O4 Si1 Sn1, thin (010)-oriented layer, about 10 Å thick ({110} on the underlying tetragonal axes), with S for the outermost O
functional: DFT (PBEsol)
work function Φ: 5.5 eV

tetragonal Ga4 Sr1 (100) surface (No. 139), 6.6 Å film
functional: DFT (PBEsol)
work function Φ: 4.0 eV

body-centered cubic Mo (111) surface, 6.4 Å film
functional: DFT (PBE)
work function Φ: 3.9 eV
observed: work function = 4.4 eV (single crystal, (111) face, thermionic emission)

rhombohedral C3 Ge2 (No. 160), two-dimensional crystal, 1 layer
functional: DFT (LDA)
remark: doubtful
work function Φ: 4.7 eV